monoclinic Ag2CuSn intermetallic in P2_1/m, #11, (010) face, t_film = 9.1 Å | DFT (PBEsol) | work function Φ 4.60 eV
CdI2-type ferrous bromide, 2D sheet, number of layers: 1 | DFT (PBE) | work function Φ 4.93 eV
Pt2Cu3 in R-3m, (10-11) surface, 9.2 Å film | DFT (PBEsol) | work function Φ 5.11 eV
trigonal Be2GaTi3 intermetallic in P-3m1, #164, (10-10) face, t_film = 7.3 Å | DFT (r2SCAN) | work function Φ 3.82 eV
PdAu3 intermetallic, slab model of the (111) surface, ≈9 Å thick, Au → Fe substitution at the outermost Au sites | DFT (PBEsol) | work function Φ 4.71 eV
(10-10)-oriented hexagonal titanium chromium phosphide TiCrP surface in P-62m, #189, t_film = 16.6 Å | DFT-LDA (remark: doubtful) | work function Φ 3.87 eV
cubic AuGa2 intermetallic in Fm-3m, #225, (111) face, t_film = 3.5 Å | DFT (PBEsol) | work function Φ 4.31 eV
(10-10)-oriented eta-MgZn2 surface, t_film = 4.5 Å | DFT-LDA | work function Φ 3.36 eV
(100)-oriented tetragonal strontium tin phosphide SrSnP surface in P4/nmm, #129, t_film = 4.3 Å | DFT-LDA | work function Φ 3.28 eV
HfZrC2 in P4/mmm, (110) surface, 9.4 Å film | DFT (PBE) | work function Φ 3.99 eV
(001)-oriented monoclinic Co2SbAsSe2 surface in P2_1, #4, t_film = 5.8 Å | DFT (PBEsol) | work function Φ 4.53 eV
(100)-oriented orthorhombic hafnium titanium nitride HfTiN surface in Cmmm, #65, t_film = 10.4 Å | revPBE | work function Φ 2.86 eV
rhombohedral C (carbon) in R-3m, #166, 2D sheet, 3 layers thick | DFT-LDA | work function Φ 4.73 eV [observed: C (graphene, P63/mmc): work function = 4.5 eV (monolayer, UPS)]
(10-10)-oriented trigonal gold iron telluride AuFeTe2 surface in P-3m1, #164, t_film = 10.7 Å | PW91 (remark: doubtful) | work function Φ 4.65 eV
monoclinic titanium molybdenum sulfide TiMoS4 in Cm, #8, 2D sheet, 2 layers thick | PBE+D3(BJ) | work function Φ 6.13 eV
(11-20)-oriented trigonal TaWCO surface in P3m1, #156, t_film = 9.1 Å | DFT (PBE) | work function Φ 4.90 eV
(100)-oriented monoclinic tungsten molybdenum silicide WMoSi4 surface in C2/m, #12, t_film = 7.9 Å | optB88-vdW | work function Φ 4.68 eV
Mn2AlAs in P21, (100) surface, 9.4 Å film | DFT (r2SCAN) (remark: doubtful) | work function Φ 4.27 eV
Sb4SSe2Te3, bismuth substituting for selenium (6-fold site) in a sheet, substitution level 1/4 | hybrid DFT (HSE06) (remark: doubtful) | work function Φ 5.30 eV
hexagonal PtCu intermetallic in P-6m2, #187, (11-20) face, t_film = 6.8 Å | DFT (PBE) | work function Φ 4.75 eV
(100)-oriented monoclinic manganese aluminum antimonide Mn2AlSb surface in P2_1, #4, t_film = 14.8 Å | DFT (PBE) | work function Φ 4.28 eV
cubic MoCo3 intermetallic in Pm-3m, #221, (111) face, t_film = 4.1 Å | DFT (r2SCAN) (remark: doubtful) | work function Φ 5.04 eV
(100)-oriented tetragonal copper selenide Cu3Se2 surface in P-42_1m, #113, t_film = 12.5 Å | DFT (PBEsol) | work function Φ 5.48 eV
NiAg intermetallic, slab model of the (110) surface, ≈8 Å thick, Ag → Cu substitution at the outermost Ag sites | vdW-DF2 | work function Φ 4.90 eV
PtCu4 in R-3m, (10-11) surface, 9.0 Å film | DFT-LDA | work function Φ 5.15 eV
tetragonal AgSn2 intermetallic in I4/mmm, #139, (110) face, t_film = 11.4 Å | DFT (PBEsol) | work function Φ 4.34 eV
monoclinic niobium tungsten sulfide NbWS4 in Cm, #8, 2D sheet, 2 layers thick | PBE+D3(BJ) | work function Φ 5.92 eV
(11-20)-oriented rhombohedral indium vanadium carbide InVC2 surface in R3m, #160, t_film = 5.1 Å | revPBE | work function Φ 3.84 eV
AuCuSn8 in C222, (100) surface, 6.7 Å film | revPBE | work function Φ 3.71 eV
(001)-oriented cubic ReSTe surface in F-43m, #216, t_film = 5.0 Å | DFT-LDA | work function Φ 4.86 eV
IrO2 (iridium dioxide), slab model of the (100) surface, ≈9 Å thick, O → S substitution at the outermost O sites | r²SCAN+SOC | work function Φ 5.56 eV
MoTe2 in P21/m, sheet, 2 layers | r²SCAN+rVV10 | work function Φ 4.72 eV [observed: MoTe2 (1T' (monoclinic), P21/m): work function = 4.5 eV (film, UPS)]